## CsAgAlF6 in C2, #5, on the lattice of RbAgAlF6
DFT-r2SCAN results
mean nearest-neighbour (NN) spacing: 1.951 angstrom
average distance from the Cs site to its 6 nearest neighbors: 2.842 angstrom

## 2H-WS2 in P6_3/mmc, #194
HSE06+D3 results
calculated band-gap energy: 1.67 eV
measured: band gap = 1.35 eV (2H, single crystal, 300 K, indirect, optical absorption)

## HfNbC2 in R-3m, #166
PET-OMat-S (machine-learned potential) results
average volume per atom: 11.9 A^3/atom

## ordered HfSiTe0.5Se0.5 in P4mm, #99
DFT-PBEsol results
remark: doubtful
e-ph resistivity at 300 K (I ∥ ab): 16.02 μΩ-cm
c-axis resistivity due to electron-phonon scattering at 300 K: 155.8 μΩ-cm
λe-ph: 0.103
electron mean free path λ (300 K): 28.48 nm

## ordered Ta0.5Nb1.5Ru in Amm2, #38
DFT-r2SCAN results
average volume per atom: 16.5 A^3/atom

## Zr3Hf2AlC2 in P3m1
SevenNet-0 (machine-learned potential) results
lowest optical phonon frequency at Γ (imaginary shown as negative): 38.10 1/cm

## ScNbCo4 in F-43m, #216
r2SCAN+rVV10 results
heat of formation: -0.06 eV per atom

## M-YTaO4
r2SCAN+SOC results
average volume per atom: 12.3 A^3/atom
measured: YTaO4 (P2/c): volume = 12.25 Å³/atom (diffraction)

## Y2AuCu in Amm2, #38
OFR2 results
remark: doubtful: it includes the strain energy of another functional's geometry
heat of formation: -0.58 eV per atom

## ordered Mg0.25Hg0.75S in P3m1, #156
DFT-PBEsol results
remark: without LO-TO splitting
highest optical phonon frequency at Γ: 339 1/cm

## MnHgCl2 in C2/m, #12, +2.4% biaxial strain in the (010) plane, other dimensions held
DFT-HSE06 results
remark: doubtful: it relaxed to a cell whose proportions differ from the given one's by over 8%
maximum zone-centre vibrational frequency of the computational cell: 260.9 1/cm
max. atomic spin moment ms: 4.628 μ_B
energy relative to the unstrained structure: 1.956 meV/atom
average of the two in-plane principal stresses (tension taken as positive): 0.398 GPa

## Ti2CrMn2Fe in C2/m, #12
r2SCAN+rVV10 results
remark: doubtful: it includes the strain energy of another functional's geometry
heat of formation: -0.13 eV per atom

## TaPt8 in I4/mmm, #139
DFT-HSE06 results
calculated band-gap energy: 0.00 eV

## Sr2ScRuO6 in Fm-3m, #225
HSEsol results
remark: not the ground state; without LO-TO splitting
highest optical phonon frequency at Γ: 873 1/cm

## ordered ZnS0.2Se0.6Te0.2 in R3m, #160
PET-OMAD-S (machine-learned potential) results
remark: without LO-TO splitting
highest optical phonon frequency at Γ: 224 1/cm

## BaSr2Bi2 in P-3m1, on the lattice of BaSr2Sb2
DFT-HSE06 results
calculated minimum direct band gap: 1.104 eV

## ordered In0.75Al0.25P0.75Sb0.25 in R3m, #160
SG4 results
mh* (harmonic average over directions): 0.154 mₑ

## YZrCo3Al in R3m
DFT-HSE06 results
density of states within about 0.4 eV of the Fermi energy: 0.468 states/eV per atom
maximum zone-centre vibrational frequency of the computational cell: 402.2 1/cm
mixing energy relative to Zr2Co3Al and Y2Co3Al in the R-3m structure: 22.99 meV/atom

## NaAgLiSb in P6_3mc, #186, +0.5% biaxial strain in the (0001) plane
DFT-HSE06 results
average volume per atom: 22.3 A^3/atom

## Mg3Ir2PtIn3 in P-62m
DFT-r2SCAN results
density of states within about 0.2 eV of the Fermi energy: 0.414 states/eV per atom

## Al4NP2Sb in P-4m2
PET-MAD-S 1.6 (machine-learned potential) results
lowest optical phonon frequency at Γ (imaginary shown as negative): 70.63 1/cm

## HgBeZn2S2Se2 in P2, #3
DFT-HSE06 results
average volume per atom: 21.2 A^3/atom

## Ta5Pt in Cmmm, #65
MACE-MPA-0 (machine-learned potential) results
lowest optical phonon frequency at Γ (imaginary shown as negative): 90.21 1/cm

## HfFe5 in F-43m, #216, +3.6% uniaxial strain along [110]
DFT-PBEsol results
average volume per atom: 12.7 A^3/atom

## Te3SeO8 in C2, #5
DFT-PBEsol results
average volume per atom: 14.4 A^3/atom
measured: Te3SeO8 (P-1): volume = 14.64 Å³/atom (diffraction)

## Hf3CN2 in P-62m, #189
DFT-PBEsol results
calculated band-gap energy: 0.00 eV

## TlSeS in P2_1/c, #14
DFT-PBEsol results
lowest optical phonon frequency at Γ (imaginary shown as negative): 23.65 1/cm

## SrLaAuSTe2 in Cmcm, #63, -1.6% biaxial strain in the (001) plane
DFT-r2SCAN results
calculated band-gap energy: 1.12 eV

## NbMoAg2Al4 in P-4m2
PET-OMat-S (machine-learned potential) results
polycrystalline shear modulus in the Voigt-Reuss-Hill approximation: 54.18 GPa
Hill-averaged Young's modulus: 142.0 GPa
second-order elastic constant C11: 177.3 GPa
second-order elastic constant C12: 143.4 GPa
second-order elastic constant C13: 78.12 GPa
second-order elastic constant C33: 178.8 GPa

## LaRhAs in I4_1md, #109
DFT-PBEsol results
average volume per atom: 21.4 A^3/atom
measured: volume = 21.84 Å³/atom (diffraction)

## ordered HfSi0.5Ge0.5O4 in C222, #21
RS-DDH results
calculated minimum direct band gap: 6.172 eV

## MgAlGaSnAs4 in I-4, at 3 GPa
DFT-HSE06 results
calculated band-gap energy: 1.79 eV